crystal  symmetry  case  functional  volume [Å³ per atom]  observed
Mg4AuAg2  R-3m, #166  -  SevenNet-0 (machine-learned potential)  20.3  -
CoCuPd8  Cmmm  -  HSE06  14.5  -
HfW2ZrSi4  Pm, #6  -  PBEsol  15.5  -
In3P2As  P-3m1  -1% uniaxial strain along [0001]  GFN1-xTB (tight binding)  19.7  -
Ti3Fe2In  P4/mmm, #123  -  HSE06  14.8  -
Ba4N2ClI  R-3m, #166  -  PET-OMat-S (machine-learned potential)  30.7  -
BeGeN2  I-42d, #122  (100) biaxial strain, ε = -0.8%  r2SCAN  9.1  -
Mo4Pt  R-3m  -  r2SCAN+SOC  15.6  -
MgPb3Se3Te  R3m  -  GFN1-xTB (tight binding)  27.9  -
ordered Sn0.5Ge0.5C3  P3m1, #156  -  r2SCAN  9.8  -
SrRu2Ga3  P6/mmm, #191  -  LDA  17.5  -
LiNbO3-type magnesium metasilicate  -  -  N12  8.2  MgSiO3 (Pbca): volume 10.42 Å³/atom (diffraction)